Computed values

Crystal; Symmetry; Case; Theory; Remark; Result; experiment
ordered Hf0.5Zr0.5O2; R-3m, No. 166; -; SevenNet-l3i5 (machine-learned potential); -; mean atomic volume 11.1 A^3/atom; -
In5N3As2; I-4m2, No. 119; -; PBE; -; mean atomic volume 20.8 A^3/atom; -
SrFeO2; P4/mmm; spins ferromagnetic; PBE; -; net spin moment 0.79 Bohr magnetons per atom; -
ordered Sc0.5In0.5N; Pna2_1, No. 33; -; LDA; -; mean atomic volume 14.4 A^3/atom; -
TiNbRh4Al2; Pmm2, No. 25; -; LDA; -; near-Fermi-level density of states (DOS, window half-width ≈ 0.2 eV) 0.722 states/eV per atom; -
ordered BaZr0.5Ti0.5O3; P4/mmm, No. 123; under uniaxial strain of +4.5% in the [001] direction; LDA; doubtful; electron effective mass m* 0.66 m_e; -
ordered GeS0.5Te0.5; Cm, No. 8; -2% (001) biaxial strain; PBEsol; -; "strain energy Es 4.984 meV atom⁻¹; mean in-plane stress (negative in compression) -1.700 GPa"; -
PbSnO3; R32; -; PBEsol; -; mean atomic volume 14.8 A^3/atom; PbSnO3 (Fd-3m): volume 15.39 Å³/atom (diffraction)